Computed values

With TPSS, we obtain for the iron platinum nitride Fe3PtN [#221] a density of states within about 0.2 eV of the Fermi energy of 0.750 states/eV per atom, an electron spin polarization in an energy window around E_F of -68.05 % and a largest single-site spin moment (m_max) of 2.575 Bohr magnetons. With optB88-vdW, we obtain for PdSbAs [#31] ((001) plane strained biaxially by +1.6%) a density of states within about 0.2 eV of the Fermi energy of 0.444 states/eV per atom, a strain energy of 5.593 meV atom⁻¹ and a mean in-plane normal stress in the tension-positive convention of 2.457 GPa. Calculations on the lithium ruthenium chloride Li2RuCl6 [#148] with PBEsol yield a density of states within about 0.2 eV of the Fermi energy of 0.623 states/eV per atom, an electron spin polarization in an energy window around E_F of -99.87 % and a largest single-site spin moment (m_max) of 1.379 Bohr magnetons. Calculations on Ta4Mo intermetallic [#166] (+1.5% [11-20] uniaxial strain) with HSE06 yield a density of states within about 0.2 eV of the Fermi energy of 0.844 states/eV per atom, a strain energy of 2.184 meV atom⁻¹ and a uniaxial tensile stress (negative in compression) of 2.794 GPa. With PBEsol, we obtain for Mg6In2N [Fm-3m] a density of states within about 0.2 eV of the Fermi energy of 0.450 states/eV per atom. With LDA, we obtain for TiIr5 [Cmmm] a density of states within about 0.2 eV of the Fermi energy of 0.831 states/eV per atom. With HISS, we obtain for ScCu3 [Fm-3m] a density of states within about 0.2 eV of the Fermi energy of 0.485 states/eV per atom and a mean Fermi velocity ⟨v_F⟩ of 6.869 10⁵ m/s. Calculations on Mo2Si [I4/mcm] (on the lattice of Ta2Si) with r2SCAN yield a density of states within about 0.2 eV of the Fermi energy of 0.816 states/eV per atom. Calculations on Ti2WCu intermetallic [#123] (using the Ti2WAl cell parameters) with PBEsol yield a density of states within about 0.2 eV of the Fermi energy of 0.994 states/eV per atom, a mean Fermi velocity ⟨v_F⟩ of 3.207 10⁵ m/s, an unscreened plasma energy averaged over polarisation directions of 4.503 eV, an ab-plane unscreened plasma frequency of 4.577 eV, a Drude plasma frequency for light polarized along c of 4.351 eV and a ⟨ρλ⟩ (orientational average) of 9.002 10⁻¹⁶ Ω m². Calculations on In2GaAsP2 [#8] with SCAN yield a density of states within about 0.2 eV of the Fermi energy of 0.212 states/eV per atom. With AM05, we obtain for MnP-type NiSi [Pnma] (-1% uniaxial strain along [001]) a density of states within about 0.2 eV of the Fermi energy of 0.239 states/eV per atom, a strain energy of 0.553 meV atom⁻¹ and a uniaxial tensile stress (negative in compression) of -1.336 GPa. Calculations on TaNiAl intermetallic [#187] (using the TaNiGa cell parameters) with PBEsol yield a density of states within about 0.2 eV of the Fermi energy of 0.822 states/eV per atom, a mean Fermi velocity ⟨v_F⟩ of 2.326 10⁵ m/s and a largest single-site spin moment (m_max) of 0.000 Bohr magnetons. Calculations on the cobalt iron silicide Co2FeSi [#225] (-3.6% [001] uniaxial strain) with OFR2 yield a density of states within about 0.2 eV of the Fermi energy of 0.766 states/eV per atom, a mean Fermi velocity ⟨v_F⟩ of 2.940 10⁵ m/s, an electron spin polarization in an energy window around E_F of -56.29 %, a largest single-site spin moment (m_max) of 2.832 Bohr magnetons, a strain energy of 8.666 meV atom⁻¹ and a uniaxial tensile stress (negative in compression) of -6.895 GPa. Experimentally, unstrained Co2FeSi (L2_1 full Heusler, Fm-3m) has an ordered moment of 2.6 μB (for Fe, 300 K, XMCD at L2). Calculations on IrPt3 intermetallic [#139] with PBEsol yield a density of states within about 0.2 eV of the Fermi energy of 1.552 states/eV per atom, a mean Fermi velocity ⟨v_F⟩ of 3.574 10⁵ m/s, an unscreened plasma energy averaged over polarisation directions of 6.929 eV, an ab-plane unscreened plasma frequency of 7.391 eV, a Drude plasma frequency for light polarized along c of 5.897 eV and a ⟨ρλ⟩ (orientational average) of 4.532 10⁻¹⁶ Ω m². Calculations on hexagonal Ni3Sn (-2.4% [1-100] uniaxial strain) with r2SCAN yield a density of states within about 0.2 eV of the Fermi energy of 0.576 states/eV per atom, a strain energy of 5.397 meV atom⁻¹ and a uniaxial tensile stress (negative in compression) of -5.764 GPa. Calculations on TaGe2 (tantalum digermanide) [#180] with HSE06 yield a density of states within about 0.2 eV of the Fermi energy of 0.321 states/eV per atom. With HISS, we obtain for CaZr2Ag2 [I4/mmm] (on the lattice of CaZr2Pt2) a density of states within about 0.2 eV of the Fermi energy of 1.076 states/eV per atom. With rVV10, we obtain for the scandium titanium phosphide ScTiP [#129] a density of states within about 0.2 eV of the Fermi energy of 0.934 states/eV per atom. With r²SCAN+D3(BJ), we obtain for Pt2AuCu [P4/mmm] a density of states within about 0.2 eV of the Fermi energy of 0.815 states/eV per atom and a mean Fermi velocity ⟨v_F⟩ of 4.610 10⁵ m/s. Calculations on PtCu3 intermetallic [#65] with r2SCAN yield a density of states within about 0.2 eV of the Fermi energy of 0.322 states/eV per atom, a mean Fermi velocity ⟨v_F⟩ of 7.257 10⁵ m/s, an unscreened plasma energy averaged over polarisation directions of 6.433 eV and a ⟨ρλ⟩ (orientational average) of 9.870 10⁻¹⁶ Ω m². With SCAN+rVV10, we obtain for the indium gold antimonide In4AuSb5 [#44] a density of states within about 0.2 eV of the Fermi energy of 0.448 states/eV per atom. Calculations on L12 Pt3Sn [Pm-3m] (+2% biaxial strain in the (001) plane, other dimensions held) with MS0 yield a density of states within about 0.2 eV of the Fermi energy of 0.314 states/eV per atom, a mean Fermi velocity ⟨v_F⟩ of 3.243 10⁵ m/s, a strain energy of 19.27 meV atom⁻¹ and a mean in-plane normal stress in the tension-positive convention of 9.575 GPa. With r²SCAN+SOC, we obtain for MgZr4Ag intermetallic [#123] a density of states within about 0.2 eV of the Fermi energy of 0.830 states/eV per atom. With HISS, we obtain for PdIn3Zn4 [P4/mmm] a density of states within about 0.2 eV of the Fermi energy of 0.227 states/eV per atom.